Simulation summary

Compound & Symmetry & System & Method & Remark & Result & measured \\
\hline
As2Te3 & C2/m & - & MACE-MPA-0+D3(BJ) (machine-learned potential) & - & V/N 28 Å³ per atom & volume = 28.45 Å³/atom (diffraction) \\
Al$_3$P$_2$As & P3m1 & - & DFT (LDA) & - & conduction-band effective mass 0.31 m_e & - \\
Ge$_2$Si$_3$C$_3$Sn$_2$ & R3m & biaxially strained by -2% in the (0001) plane & DFT-PBEsol & - & out-of-plane strain normal to (0001) 0.996 % & - \\
Pb$_2$HgCl$_6$ & I4/mmm & - & SevenNet-0 (machine-learned potential) & - & lowest optical-branch frequency at the BZ center (negative for an imaginary mode) -67.07 1/cm & - \\
IrPt$_3$GeSi$_3$ & R3 & external pressure of 4.5 GPa & PET-MAD-S 1.6 (machine-learned potential) & - & V/N 14 Å³ per atom & - \\
hcp Ag & P63/mmc & - & EAM (force field) & without LO-TO splitting & highest Γ-point phonon frequency 166 1/cm & - \\
niningerite (magnesium sulfide) & - & external pressure of 2.5 GPa & r²SCAN0 & - & calculated VBM–CBM gap 5.0 eV & - \\
Rb$_4$PtPdF$_{12}$ & R-3m & - & DFT-PBE & - & V/N 19 Å³ per atom & - \\
Sn2S3Se & - & sheet & HSEsol & - & calculated VBM–CBM gap 1.8 eV & - \\
Ru$_2$Rh & P-3m1 & - & DFT-PBEsol & - & calculated VBM–CBM gap 0.0 eV & - \\
In2AlP2As & Imm2 & - & MACE-MPA-0 (machine-learned potential) & - & V/N 25 Å³ per atom & - \\
Ti$_2$Pd$_3$ & Cmcm & [010], [001] shear strain component = +3.6% & DFT-PBEsol & - & D(E) averaged from about 0.2 eV below to about 0.2 eV above E$_F$ 0.806 states/eV per atom; ΔE vs. the undeformed cell 1.102 meV per atom; shear component of the stress tensor 0.654 GPa & - \\
CsKFe$_4$As$_4$ & Cmmm & -0.75% uniaxial deformation along [100] & DFT-PBE & - & maximum first-shell bond length around iron 2.343 Å; mean transverse strain ε$_{trans}$ 0.200 % & - \\
NbMoSe$_2$Te$_2$ & P-6m2 & external pressure of 1.5 GPa & PBE+D3(BJ) & doubtful: the average over energy may be far from the value at the Fermi level itself, and can even change the other way & D(E) averaged from about 0.2 eV below to about 0.2 eV above E$_F$ 0.827 states/eV per atom & - \\
W$_6$PtAl & Pm-3 & - & DFT-PBE & doubtful: it includes the strain energy of another functional's geometry & E$_{form}$ 0.0 eV/atom & - \\
SrH$_2$ (strontium hydride) & Fm-3m & - & DFT-PBEsol & without LO-TO splitting & highest Γ-point phonon frequency 857 1/cm & - \\
C54-titanium disilicide & - & -0.5% uniaxial deformation along [001] & DFT-PBE & - & lattice parameter a 4.812 Å; lattice parameter b 8.269 Å; lattice parameter c 8.514 Å; density 4.079 g/cc; mean distance to the closest neighbouring atom 2.533 Å; smallest first-neighbour distance of titanium 2.548 Å & TiSi2 (Fddd): a = 4.8, b = 8.27, c = 8.55 Å (quoted from Rosenkranz and Frommeyer, on the paper's own axes); unstrained TiSi2 (Fddd): density = 4.1 g/cm³ \\
NaLaSn$_2$O$_6$ & Fm-3m & external pressure of 10 GPa & DFT-PBE & - & V/N 13 Å³ per atom & - \\
GeSnO3 & Amm2 & at 5 GPa & HSEsol & - & calculated VBM–CBM gap 2.7 eV & - \\
ScCa$_2$TaO$_6$ & Pmm2 & using the ScPb$_2$TaO$_6$ cell parameters & DFT-PBEsol & doubtful & conduction-band effective mass 0.91 m_e & - \\
Co$_2$PtNi & Cmmm & - & DFT (r2SCAN) & - & net magnetization 1.2 μ_B/atom & - \\
HgZnSe$_2$ & P3m1 & biaxially strained by +1.6% in the (10-10) plane & DFT (LDA) & doubtful: the gap is so narrow that the bands may be crossed or inverted & calculated minimum direct energy gap 0.079 eV & - \\
MgMnS$_2$ & C2/m & [001], [010] shear strain component = +2.25% & DFT-PBE & - & hole conductivity effective mass (directional harmonic mean) 0.891 m_e; largest on-site spin moment 4.180 Bohr magnetons; ΔE vs. the undeformed cell 11.40 meV per atom; shear component of the stress tensor 0.550 GPa & - \\
MnTe (manganese telluride) & Cmcm & - & DFT-PBEsol & - & V/N 21 Å³ per atom & MnTe (P63/mmc): volume = 25.25 Å³/atom (diffraction) \\
Hf$_2$ZrTiO$_8$ & P-4m2 & - & DFT (LDA) & - & V/N 13 Å³ per atom & - \\
SrH4O3 & Pmc21 & - & revPBE+D3(BJ) & - & calculated minimum direct energy gap 4.768 eV & - \\
GeWO$_5$ & I4mm & external pressure of 2 GPa & DFT-PBE & - & V/N 16 Å³ per atom & - \\
MgRuO$_3$ & R-3 & - & rev-vdW-DF2 & - & calculated VBM–CBM gap 0.0 eV & - \\
CdMgTe$_2$ & P3m1 & - & RPBE & - & calculated VBM–CBM gap 1.3 eV & - \\
ScSi$_2$NbTe$_8$ & Cm & uniaxial [010] strain of -2.25%, laterally clamped & DFT-PBEsol & - & mean distance to the closest neighbouring atom 2.672 Å; smallest first-neighbour distance of silicon 2.589 Å; maximum first-shell bond length around silicon 2.724 Å & - \\
MoSi2-type AlAu$_2$ & I4/mmm & - & DFT (r2SCAN) & - & V/N 16 Å³ per atom & - \\
YAlO$_3$ (yttrium orthoaluminate) & R-3 & - & DFT (LDA) & - & hole conductivity effective mass (directional harmonic mean) 1.597 m_e; G$_{Hill}$ 73.12 GPa; VRH-averaged elastic modulus E 194.4 GPa; elastic stiffness constant C$_{11}$ 318.8 GPa; elastic stiffness constant C$_{12}$ 170.2 GPa & - \\